{"compound": "beta-Cu2V2O7", "space_group": "C2/c", "method": "r2SCAN", "elastic shear modulus [GPa]": 30.3, "Young's modulus (Y) [GPa]": 80.8, "lateral contraction ratio ν": 0.33, "density [g/cm³]": 3.87, "modulus of hydrostatic compression [GPa]": 69.9, "A^U": 2.5, "experiment": "density 3.869 g/cm³ (β (ziesite), calculated from X-ray cell), bulk modulus 53.9 GPa (single crystal, single-crystal X-ray diffraction in helium)"}
{"compound": "Rb₂K₂PdO₄", "space_group": "C2/m", "method": "r2SCAN shifted to the HSE06 gap", "theoretical energy difference ΔE (absorption onset minus band gap) [eV]": 0.08, "direct absorption onset at α = 10 μm⁻¹ [eV]": 1.64, "direct absorption coefficient at 589 nm [per μm]": 1.5, "ideal PCE at 0.5 μm absorber thickness (direct transitions only) [%]": 28.6}
{"compound": "CsCdScF₆", "space_group": "Imma", "method": "r2SCAN", "ΔEf [eV atom⁻¹]": -3.41}
{"compound": "La₃Ga₅NbO₁₄", "space_group": "C2", "method": "r2SCAN", "fully spin-polarised energy range at the top of the valence band [eV]": 3.55, "energy of the other spin channel's band edge above the conduction band minimum [eV]": 0.13}
{"compound": "ScVFe₂", "space_group": "P4/mmm", "method": "r2SCAN", "3d orbital population per Sc atom (occupied states)": 2.0, "occupied Sc 3d band center relative to the Fermi level [eV]": -1.59, "3d orbital population per V atom (occupied states)": 3.9, "occupied V 3d band center relative to the Fermi level [eV]": -2.23, "3d orbital population per Fe atom (occupied states)": 6.8, "occupied Fe 3d band center relative to the Fermi level [eV]": -2.54}
{"compound": "Ti₂ZnC MAX phase", "method": "r2SCAN", "wavelength at the reflectance minimum [nm]": 520, "reflectance at the dip [%]": 35}
{"compound": "CaLa₂Se₃", "space_group": "Immm", "method": "r2SCAN+rVV10", "⟨q_Bader⟩(Ca) [e]": 1.45, "⟨q_Bader⟩(La) [e]": 1.56, "⟨q_Bader⟩(Se) [e]": -1.52}
{"compound": "Na3Sr2PdO6", "space_group": "C2/m", "method": "r2SCAN", "m(Pd) [Bohr magnetons]": 0.30}
{"compound": "Ca₂LaYTe₄", "space_group": "P2/m", "method": "r2SCAN+rVV10", "⟨q_Bader⟩(Ca) [e]": 1.42, "⟨q_Bader⟩(La) [e]": 1.52, "⟨q_Bader⟩(Y) [e]": 1.70, "⟨q_Bader⟩(Te) [e]": -1.52}
{"compound": "NaLuPo₂", "space_group": "R3̄m", "method": "r2SCAN shifted to the HSE06 gap + SOC", "theoretical energy difference ΔE (absorption onset minus band gap) [eV]": 0.60, "direct absorption onset at α = 10 μm⁻¹ [eV]": 1.80, "direct absorption coefficient at 589 nm [per μm]": 28, "ideal PCE at 0.5 μm absorber thickness (direct transitions only) [%]": 15.5}
{"compound": "TlPuVO6", "space_group": "C2", "method": "r2SCAN shifted to the HSE06 gap", "n(0)": 2.00, "electronic part of the relative permittivity (εel)": 4.00, "refractive index at 589 nm": 2.08, "static electronic birefringence": 0.185, "birefringence at a wavelength of 589 nm": 0.178, "direct absorption onset at α = 1 μm⁻¹ [eV]": 2.81}
{"compound": "Cs₃PaTe₈", "space_group": "I4̄2m", "method": "r2SCAN+rVV10", "dNN(Te–Te) [Å]": 2.76, "nearest-neighbour Pa–Te distance [Å]": 3.05, "nearest-neighbour Cs–Te distance [Å]": 3.69}
{"compound": "TiVMoGa", "space_group": "F4̄3m", "method": "r2SCAN", "spontaneous magnetization [T]": 0.044, "spin polarisation at the Fermi level [%]": -12}
{"compound": "KTlSn₂F₆", "space_group": "C2/c", "method": "r2SCAN", "EFG tensor eigenvalue Vzz for Sn [×10²¹ V/m²]": -23.9, "asymmetry parameter of the electric field gradient at Sn": 0.23}
{"compound": "SrAs₂O₄", "space_group": "C2", "method": "r2SCAN+rVV10", "hole DOS effective mass [m_0]": 5.6, "Nv at room temperature [cm⁻³]": 3.3e+20, "VB1–VB2 splitting [eV]": 0.11}
{"compound": "SrLa₄Te₅", "space_group": "I4/mmm", "method": "r2SCAN+rVV10", "bare plasma frequency ωpl [eV]": 4.11, "rms electron group velocity at EF [×10⁵ m/s]": 6.17, "resistivity–mean free path product (ρλ) [×10⁻¹⁶ Ω m²]": 18.8, "min. plasma freq. [eV]": 3.24, "maximum plasma energy ħω_p [eV]": 4.48, "figure of merit ρλ along the optimal transport axis [×10⁻¹⁶ Ω m²]": 15.9}
{"compound": "BiOF", "space_group": "Pbcm", "method": "r2SCAN", "EFG tensor eigenvalue Vzz for Bi [×10²¹ V/m²]": -30.2, "asymmetry parameter of the electric field gradient at Bi": 0.01, "magnitude of the Bi quadrupole coupling constant [MHz]": 308, "highest Bi NQR frequency [MHz]": 51.3, "EFG tensor eigenvalue Vzz for O [×10²¹ V/m²]": -1.83, "asymmetry parameter of the electric field gradient at O": 0.47}
{"compound": "Li2FeSiO4", "space_group": "P21/c", "method": "HSE06", "theoretical band-gap energy [eV]": 3.64}
{"compound": "ZnInGeAs₃", "space_group": "Cm", "method": "HSE06 + SOC", "hole effective mass along the heaviest direction [m_0]": 1.7, "hole DOS effective mass [m_0]": 0.28, "Nv at room temperature [cm⁻³]": 3.8e+18}
{"compound": "K3SbO4", "space_group": "P2/c", "method": "r2SCAN", "elastic stiffness constant C44 [GPa]": 27.2, "elastic stiffness constant C55 [GPa]": 41.9, "elastic stiffness constant C66 [GPa]": 11.1, "elastic stiffness constant C15 [GPa]": 14.2, "elastic stiffness constant C25 [GPa]": -10.7, "elastic stiffness constant C35 [GPa]": -9.0}
{"compound": "RbPO2F2", "space_group": "Pnma", "method": "r2SCAN", "average electron effective mass [m_0]": 0.55}
{"compound": "K₄AgAt₃", "space_group": "Cmmm", "method": "r2SCAN+rVV10 shifted to the HSE06 gap", "a-axis refractive index at 589 nm": 2.15, "index of refraction for b-polarized light (589 nm)": 2.15, "index of refraction along c at a wavelength of 589 nm": 2.40}
{"compound": "KAuPaTe₄", "space_group": "P2₁/m", "method": "r2SCAN+rVV10", "occupied Pa 5f band center relative to the Fermi level [eV]": -1.51, "5s orbital population per Te atom (occupied states)": 1.8, "occupied Te 5s band center relative to the Fermi level [eV]": -11.42, "5p orbital population per Te atom (occupied states)": 4.3, "occupied Te 5p band center relative to the Fermi level [eV]": -2.91}
{"compound": "CaPtAu2", "space_group": "P4/mmm", "method": "r2SCAN", "mean Bader basin volume V_Bader of Ca [Å3]": 11.1, "mean Bader basin volume V_Bader of Pt [Å3]": 21.0, "mean Bader basin volume V_Bader of Au [Å3]": 20.5}